First-principles data

At the GGA-PBE level, MgGePBi (R3m, #160) shows a volume per atom of 26.5 Å³ per atom. At the r²SCAN level, AlB₃N₂As₂ (Cm, #8) shows a d_avg (As site to first-shell neighbours) of 2.037 angstrom. According to GGA-PBE, Na₂CoNiO₄ (P-3m1, #164) has a formation enthalpy of -1.21 eV per atom. Measurements on unstrained FeSi (cubic FeSi (B20), P213) find a smallest direct gap of 0.07 eV (single crystal, 7 K, spectroscopic ellipsometry). At the HSE03 level, ε-FeSi (P213) (+1.6% uniaxial strain along [111]) (remark: doubtful: the step to a band edge, which was taken from another method's bands, may not hold here) shows a calculated direct gap Eg,dir of 1.124 eV.